Simulation summary

compound; space group; system; functional; remark; result; experiment
tetragonal CoPt2; I4_1/amd, no. 141; (116) facet; r2SCAN; -; "*H2O adsorption energy ΔE from r2SCAN -0.67 eV; *NH3 adsorption energy ΔE from r2SCAN -1.05 eV; ΔE_ad(H2O) − ΔE_ad(NH3) from DFT with r²SCAN 0.37 eV"; -
monoclinic GdTiTaO6; P2_1/c, no. 14; -; r2SCAN; the magnetic order is undecided; "largest atomic magnetic moment 6.88 μB; net magnetization 0.00 T; energy of the lowest non-ferromagnetic order relative to the ferromagnetic state -1 meV per magnetic atom"; -
triclinic Mo3(P2O7)2; P-1, no. 2; -; r2SCAN+U; -; "G 39 GPa; E 103 GPa"; -
orthorhombic Ir3Sb2Te9; Cmcm, no. 63; -; r2SCAN; -; bulk modulus 35 GPa; -
Ac2O2S; P-3m1; -; HSE06; -; computed VBM–CBM gap 4.12 eV; -
tetragonal W2Ru5SiB2; P4/mbm, no. 127; -; r2SCAN; -; bulk modulus 332 GPa; -
orthorhombic SiNF; Pca2_1, no. 29; Na_i; the study of a defect (r2SCAN+rVV10, against HSE06's band edges, with one trapped carrier's self-interaction removed); -; "ΔH_f of the defect at E_F = E_VBM + E_g/2 in its most favorable growth limit 1.77 eV; interstitial incorporation energy of sodium from its elemental phase, with the Fermi level at the centre of the band gap -0.43 eV"; -
monoclinic InPSe2S2; P2_1, no. 4; -; HSE06+D3; -; formation enthalpy -0.39 eV per atom; -
rhombohedral RaBi2Te4; R-3m, no. 166; -; r2SCAN+rVV10; -; "G 17 GPa; E 44 GPa"; -
Th16Au15In16; I-43m; -; r2SCAN; -; bulk modulus 93 GPa; -
tetragonal CaCdO2; I4_1/amd, no. 141; -; HSE06; -; computed VBM–CBM gap 2.52 eV; Cd0.5Ca0.5O (alloy, Fm-3m): optical gap 2.83 eV
tetragonal KAgSe; P4/nmm, no. 129; -; r2SCAN+rVV10; -; "crystal density 4.93 g/cm3; cohesive energy (E_coh) 3.06 eV per atom"; density 4.84 g/cm³ (PbFCl type, X-ray density, X-ray diffraction)
hexagonal CaMg7B16; P6/mmm, no. 191; -; r2SCAN; -; "crystal density 2.68 g/cm3; energy above the convex hull of competing phases 78 meV per atom; cohesive energy (E_coh) 4.89 eV per atom; D(E_F) 0.21 per eV per atom"; -
double perovskite La2MgTiO6; -; -; HSE06; -; "computed direct band gap 4.94 eV; bandgap calculated with spin–orbit coupling (SOC) 4.92 eV"; -
rhombohedral NdSb5O12; R-3m, no. 166; -; HSE06; 4f levels left out; computed direct band gap 4.94 eV; -
orthorhombic CsHfReN4; Pna2_1, no. 33; -; r2SCAN+rVV10; -; atomic volume 21.1 Å^3/atom; -
orthorhombic KInO2; Pbca, no. 61; -; r2SCAN; -; bulk modulus 41 GPa; -
triclinic LiMg2Hg2AlS6; P1, no. 1; -; r2SCAN+rVV10; -; energy above the convex hull of competing phases 60 meV per atom; -
tetragonal Y5Ag2Sb; I4/mcm, no. 140; -; r2SCAN+rVV10; -; net magnetic moment μ 0.00 μB per atom; -
Ba6In2O9; I4/m; start: r²SCAN; G₀W₀@r2SCAN; -; "lowest direct QP gap from one-shot GW starting from r2SCAN 4.31 eV; direct QP gap minus fundamental QP gap (G_0W_0 from r2SCAN) 0.00 eV"; -
tetragonal RbThIr3Ge3; P4/nmm, no. 129; -; r2SCAN+rVV10; -; "crystal density 10.03 g/cm3; energy above the convex hull of competing phases 67 meV per atom; cohesive energy (E_coh) 5.87 eV per atom; D(E_F) 0.35 per eV per atom"; -
monoclinic HfVS4; P2/m, no. 10; -; r2SCAN+rVV10; -; "crystal density 4.96 g/cm3; energy above the convex hull of competing phases 84 meV per atom; cohesive energy (E_coh) 5.35 eV per atom; D(E_F) 0.27 per eV per atom"; -
orthorhombic La2SnO5; Pnma, no. 62; -; HSE06; -; "computed direct band gap 4.70 eV; bandgap calculated with spin–orbit coupling (SOC) 4.61 eV; crystal density 6.08 g/cm3; energy above the convex hull of competing phases 34 meV per atom"; -
tetragonal PbMg2O4; P4_122, no. 91; -; HSE06; -; "computed direct band gap 2.93 eV; bandgap calculated with spin–orbit coupling (SOC) 2.93 eV"; -